Calculated properties

When Ba3Ta2O7 [I4/mmm] is calculated with HSE06 hybrid DFT, the bulk modulus is 150 GPa. When CsRb2Ag3BiSb [R3m] is calculated with PBEsol+D3, the hole mass (harmonic mean over directions) is 0.550 m_e and the energy of mixing from CsRb2Ag3Bi2 and CsRb2Ag3Sb2 in the R-3m structure is 0.801 meV/atom. When Na2In2SiS6 [Cc] is calculated with HSE06 hybrid DFT, the computed widest gap near the Fermi level is 3.483 eV and the computed gap between filled and empty levels is 3.483 eV. Experiment gives it a band gap of 3.27 eV (monoclinic). We ran DFT-LDA on the point defect Hg_{Zn} in MgZn2O3 [I4/mmm] (substituted fraction x = 1/10) and found that its computed widest gap near the Fermi level is 0.675 eV and its computed gap between filled and empty levels is 0.675 eV. Experimentally, MgZn2O3 (alloy, P63mc) has a band gap of 3.99 eV (film, optical transmission). We ran r2SCAN meta-GGA on a neutral Zn vacancy in FeIr4ZnGa2 [P4/mmm] (32-atom cell) and found that its mean outward shift of the defect site's first shell of neighbours is -0.001 Å and its largest shift of a host atom is 0.060 Å. We ran TM on a neutral Y-on-Ga antisite in YCu2Ga2 [I4/mmm] (25-atom cell) and found that its density of states within about 0.4 eV of the Fermi level is 0.500 states/eV per atom. When the (110) surface of Mg2Pd4Sn3 [C2/m] (7.8 Å film) is calculated with DFT (PBEsol), the surface energy is 1.0 J/m². When La3CoBi(100) [I4/mcm] (11.2 Å thick film) is calculated with r2SCAN meta-GGA, the work function is 2.2 eV. We ran SevenNet-l3i5 (machine-learned potential) on the point defect Tl_{Sn} in SnGaF5 [C2/c] (substituted fraction x = 1/4) and found that its substitution energy is 0.9 eV. When In2PSb [Pm] is calculated with HSE06 hybrid DFT, the computed widest gap near the Fermi level is 0.300 eV and the computed gap between filled and empty levels is 0.300 eV. When the point defect H_{i}× in Ag6ZnGa [P4/mmm] (32 atoms per supercell, pure elements as reference) is calculated with SOGGA (remark: doubtful: it includes the strain energy of another functional's geometry), the formation energy is 0.5 eV. When the point defect Ni_{Co} in CoAuSn6 [R-3] (substituted fraction x = 1/4) is calculated with HSE06 hybrid DFT, the density of states within about 0.4 eV of the Fermi level is 0.334 states/eV per atom. We ran GAM on NaAg3ZrSe2S2 [Cmm2] and found that its volume is 29 Å³ per atom. We ran HSE06 hybrid DFT on the point defect Si_{As} (next to 3 B and 1 In) in InB5P3As3 [Cm] (substituted fraction x = 1/9) and found that its density of states within about 0.4 eV of the Fermi level is 0.027 states/eV per atom. We ran DFT-LDA on Hf3Co2Ga4 [P-6] and found that its density of states within about 0.4 eV of the Fermi level is 0.492 states/eV per atom. When Sc5HfN4 [C2/m] is calculated with r2SCAN meta-GGA, the density of states within about 0.2 eV of the Fermi level is 0.406 states/eV per atom. We ran HSE06 hybrid DFT on scandium polonide(11-20) [P63/mmc] (6.0 Å thick film) (remark: doubtful: this k-mesh is coarse for a metal) and found that its work function is 3.3 eV. When the point defect Li_{Na} (site 2 of 2) in KNa2BiBr6 [R3] (substituted fraction x = 1/6) is calculated with HSE06 hybrid DFT, the computed widest gap near the Fermi level is 4.374 eV and the computed gap between filled and empty levels is 4.374 eV. We ran PET-MAD-S 1.6 (machine-learned potential) on a neutral Ge vacancy (site 7 of 7) in Ge7C [Imm2] (32-atom cell, Ge-rich) and found that its formation energy is 1.6 eV. When Cd2Zn2Te3S [Cm] is calculated with DFT (PBEsol), the energy of mixing from CdZnTe2 and CdZnS2 in the P3m1 structure is 34.62 meV/atom. When a (100) thin film of Pd4Au5 (slab thickness ca. 8 Å, Miller indices {110} in the underlying cubic lattice, Ag substitution at the outermost Au positions) is calculated with MGGAC, the density of states within about 0.2 eV of the Fermi level is 0.651 states/eV per atom. We ran PET-MAD-S 1.6+D3(BJ) (machine-learned potential) on trilithium arsenide(0001) [P63/mmc] (7.8 Å thick film) and found that its surface energy is 0.7 J/m². We ran HSE06 hybrid DFT on RaSb2O6 [P-31m] and found that its volume is 16 Å³ per atom. When WMoSSe3 [Pmc21] is calculated with HSE12+SOC, the computed band gap is 1.6 eV. When the point defect Sc_{Pu} in PuPd5Al2 [C2/m] (substituted fraction x = 1/4) is calculated with DFT (PBEsol), the density of states within about 0.4 eV of the Fermi level is 0.922 states/eV per atom, the spin polarisation near the Fermi level is 23.21 %, the net spin moment of the cell is 4.89 μB and the largest spin moment on one atom is 4.690 μB. We ran DFT (PBEsol) on the (001) surface of Al2O3 [C2/c] (11.6 Å film) and found that its electron affinity is 2.5 eV. In experiments on Al2O3 (amorphous), the electron affinity is 3 eV. When Sc3Cu2Ga9 [Immm] is calculated with r2SCAN meta-GGA, the density of states within about 0.4 eV of the Fermi level is 0.324 states/eV per atom. When the point defect Cd_{Ga} in UGa3 [Pm-3m] (substituted fraction x = 1/24) is calculated with r2SCAN meta-GGA (remark: doubtful: it includes the strain energy of another functional's geometry), the substitution energy is 0.8 eV. When a neutral As interstitial in Sr2Pd3AsP2 [Immm] (32-atom cell) is calculated with rev-vdW-DF2, the density of states within about 0.4 eV of the Fermi level is 0.361 states/eV per atom. When the point defect Tl_{Pb} (site 2 of 2) in Pb3CdTe4 [Cmmm] (substituted fraction x = 1/12) is calculated with r2SCAN-L (remark: doubtful: it includes the strain energy of another functional's geometry), the substitution energy is 0.5 eV. We ran r2SCAN+rVV10 on the point defect V_{Te}× (next to 3 Pb and 3 Sr) in SrPb2Te3 [P-3m1] (24-atom supercell) and found that its computed widest gap near the Fermi level is 0.841 eV and its computed gap between filled and empty levels is 0.841 eV. We ran SOGGA on NaAgGa2Se4 [I-4] (remark: doubtful) and found that its static dielectric constant is 10.